Computed values

DFT-HSE06 gives Hg6SeSTe4 (space group C2) a calculated bandgap of 1.5 eV.
DFT (LDA) predicts that LaAuSe2 (space group No. 12) (-3% biaxial strain in the (001) plane, other dimensions held) has a calculated bandgap of 0.7 eV.
DFT-r2SCAN gives MgGa2HfO6 (space group No. 146) a calculated bandgap of 4.4 eV.
mBEEF gives Cs2TiCl6 (space group No. 225) a calculated bandgap of 2.7 eV. Measurements on Cs2TiCl6 (Fm-3m) find an optical gap of 2.54 eV (film, optical absorption onset).
M06-SX gives Zn2ScGa3O8 (space group No. 166) (on the lattice of Zn2AlGa3O8) a calculated bandgap of 5.3 eV.
vdW-DF2 gives CoNiGeSi3 (space group No. 160) a calculated bandgap of 0.0 eV.
HSE12 predicts that MoSi2-type Au2Al (space group No. 139) has a calculated bandgap of 0.0 eV. As measured, Au2Al (phase not stated) has a band gap of 0 eV (metallic, no gap).
DFT-r2SCAN predicts that delafossite CuAlO2 (space group R-3m) has a calculated bandgap of 2.2 eV.